First-principles data

formula, space group, method, remark, HSE06 bulk modulus [GPa], G_HSE06 [GPa], E (HSE06) [GPa], observed
Pr2B4O8ICl, P1, HSE06, relaxed again to a c axis 15% longer than its try's, 28, 16, 40, -
monoclinic Ti4B2N, C2/m, HSE06, -, 214, 178, 418, -
TiWC2, P63/mmc, HSE06, -, 350, 264, 632, -
delafossite copper gallium oxide, -, HSE06, -, 170, 63, 169, "bulk modulus = 202 GPa (delafossite, powder)"
hexagonal ReCN, P-6m2, HSE06, -, 409, 251, 626, -